Computed values

crystal & space group & system & experiment & method & remark & result \\
\hline
bismuth disulfide & C2/m & - & optical gap = 1.1 eV (at an unstated temperature, by UV-Vis-NIR spectroscopy) & GW (G0W0@PBEsol) & - & calculated widest gap near the Fermi level 1.402 eV; calculated gap between filled and empty levels 1.402 eV \\
Sc6SnSe5 & C2/m & neutral Se vacancy (site 3 of 3), 36-atom cell, from the pure elements & - & HSE & doubtful: it includes the strain energy of another functional's geometry & formation energy 3.95 eV \\